{"compound": "GeSi4", "space_group": "I-4m2", "system": "at 1.5 GPa", "method": "BLYP", "lowest optical phonon frequency at Γ (imaginary shown as negative) [cm⁻¹]": 87.30}
{"compound": "Ba2OsBiO6", "space_group": "R-3", "system": "uniaxial strain ε = +1.5% along [1-100]", "method": "rev-vdW-DF2", "remark": "not the ground state", "computed band gap [eV]": 0.20}
{"compound": "Ba2CdO3", "space_group": "Immm", "method": "mBJ", "average electron effective mass [m0]": 0.47}
{"compound": "PdNiGe", "space_group": "P4/nmm", "system": "ε = +1.5% along [110], all other strain components zero", "method": "DFT (LDA)", "density of electronic states g(E) within roughly 0.2 eV on either side of the Fermi level [states/eV per atom]": 0.163, "strain energy per atom [meV/atom]": 2.655, "uniaxial normal stress (compression negative) [GPa]": 4.303}
{"compound": "ordered CdS0.4Te0.6", "space_group": "Imm2", "method": "optB88-vdW", "remark": "doubtful: the gap is so narrow that the bands may be inverted", "average electron effective mass [m0]": 0.06}
{"compound": "TiVI6", "space_group": "P-31m", "method": "r2SCAN+D3(BJ)", "remark": "not the ground state", "net magnetic moment μ [Bohr magnetons per atom]": 0.38}
{"compound": "Pb4S2SeTe", "space_group": "P4mm", "system": "+4.5% uniaxial strain along [100], other dimensions held", "method": "HISS+SOC", "remark": "doubtful: the gap is so narrow that the bands may be crossed or inverted", "computed band gap [eV]": 0.14}
{"compound": "VAlC2", "space_group": "P3m1", "method": "DFT-PBEsol", "orientationally averaged ρλ figure of merit [10⁻¹⁶ Ω m²]": 14.28, "in-plane ρλ product [10⁻¹⁶ Ω m²]": 15.39, "(ρλ)_c [10⁻¹⁶ Ω m²]": 12.47, "Poisson's ratio (Voigt–Reuss–Hill average)": 0.332, "isotropic aggregate V_P [km s⁻¹]": 8.445, "transverse elastic wave velocity in the polycrystal [km s⁻¹]": 4.236}
{"compound": "GeNb2GaSb2", "space_group": "P-4m2", "method": "rev-vdW-DF2", "formation energy [eV/atom]": -0.27}
{"compound": "27R-SiC", "space_group": "R3m", "system": "+1.5% uniaxial strain along [1-100]", "experiment": "unstrained SiC (cubic, F-43m): smallest direct gap 6.0 eV (300 K)", "method": "GW (G0W0@r2SCAN)", "computed minimum vertical band gap [eV]": 4.117}
{"compound": "Hf3TaCN3", "space_group": "Immm", "method": "PET-MAD-S 1.6 (machine-learned potential)", "remark": "without LO-TO splitting", "highest Γ-point phonon frequency [cm⁻¹]": 626}
{"compound": "AgCu2I4", "space_group": "P-42m", "system": "-2.4% (001) biaxial strain", "method": "DFT-PBEsol", "cell volume per atom [Å3/atom]": 30.4}
{"compound": "paramontroseite vanadium(IV) oxide", "system": "-2.4% (010) biaxial strain", "method": "DFT-r2SCAN", "net magnetic moment μ [Bohr magnetons per atom]": 0.33}
{"compound": "ordered CsSr0.5Ca0.5H3", "space_group": "Fm-3m", "method": "r2SCAN+D3(BJ)", "computed minimum vertical band gap [eV]": 3.452}
{"compound": "ScPt2Zn3", "space_group": "P6/mmm", "method": "TM", "density of electronic states g(E) within roughly 0.2 eV on either side of the Fermi level [states/eV per atom]": 0.564}
{"compound": "Na2MgGeSe4", "space_group": "I-4", "system": "at 1 GPa", "method": "DFT-HSE06", "cell length a [Å]": 6.789, "c-axis length [Å]": 9.237, "theoretical density [g/cc]": 3.579, "mean distance to the closest neighbouring atom [Å]": 2.517, "mean distance between the germanium site and the 4 closest atoms [Å]": 2.351}
{"compound": "ordered Ba0.5Ca0.5SO4", "space_group": "R-3", "method": "DFT-HSE06", "computed minimum vertical band gap [eV]": 8.067, "orientationally averaged effective hole mass (harmonic average) [m0]": 2.398}
{"compound": "TiRh4Zn2Mg", "space_group": "P4/mmm", "method": "DFT-PBEsol", "remark": "without LO-TO splitting", "highest Γ-point phonon frequency [cm⁻¹]": 328}
{"compound": "MgCdZn3S5", "space_group": "R3m", "system": "-2% biaxial strain in the (0001) plane", "method": "DFT-r2SCAN", "cell volume per atom [Å3/atom]": 20.7}
{"compound": "gallium orthoniobate", "space_group": "Cmcm", "method": "PET-MAD-S 1.6 (machine-learned potential)", "bulk modulus K [GPa]": 95}
{"compound": "SnSeTe", "space_group": "P63mc", "method": "MS-B86bl", "computed band gap [eV]": 0.00}
{"compound": "SrMgAgSi2", "space_group": "I-4m2", "method": "PET-OMat-S (machine-learned potential)", "formation energy [eV/atom]": -0.35}
{"compound": "Ga3AlPAs3", "space_group": "Amm2", "method": "DFT-HSE06", "cell volume per atom [Å3/atom]": 22.3}
{"compound": "NaSbS3", "space_group": "Cmc21", "method": "HSE06+D3(BJ)", "cell volume per atom [Å3/atom]": 22.6}
{"compound": "ordered Cs0.25Rb0.75Cl2", "space_group": "Cm", "method": "PET-OMAD-S (machine-learned potential)", "cell volume per atom [Å3/atom]": 35.0}
{"compound": "ordered Zn0.5Hg0.5BiAs", "space_group": "Pm", "method": "PET-OMat-S (machine-learned potential)", "cell volume per atom [Å3/atom]": 26.7}
{"compound": "V", "space_group": "Fm-3m", "experiment": "V (Im-3m): volume 13.83 Å³/atom (298 K, diffraction)", "method": "SCAN", "cell volume per atom [Å3/atom]": 13.6}
{"compound": "Sn4PbGeSi2", "space_group": "I-4", "method": "r2SCAN+SOC", "formation energy [eV/atom]": 0.14}
{"compound": "Ti6O", "space_group": "P-31m", "system": "ε = +2% along [11-20], all other strain components zero", "method": "DFT-PBEsol", "remark": "without LO-TO splitting", "highest Γ-point phonon frequency [cm⁻¹]": 507}
{"compound": "dilithium peroxide", "space_group": "P-62m", "system": "uniaxial strain ε = +2% along [1-100]", "experiment": "unstrained LiO (P63/mmc): density 2.26 g/cm³", "method": "DFT-r2SCAN", "cell length a [Å]": 5.376, "c-axis length [Å]": 3.951, "theoretical density [g/cc]": 2.341, "mean distance to the closest neighbouring atom [Å]": 1.769, "smallest first-neighbour distance of lithium [Å]": 1.979, "longest center-to-vertex distance in the Li coordination polyhedron [Å]": 2.121}
{"compound": "KGaSi", "space_group": "P-6m2", "method": "RPA@r2SCAN", "formation energy [eV/atom]": -0.14}
{"compound": "WMo3SSe7", "space_group": "P3m1", "method": "r2SCAN+D3(BJ)", "computed band gap [eV]": 0.67}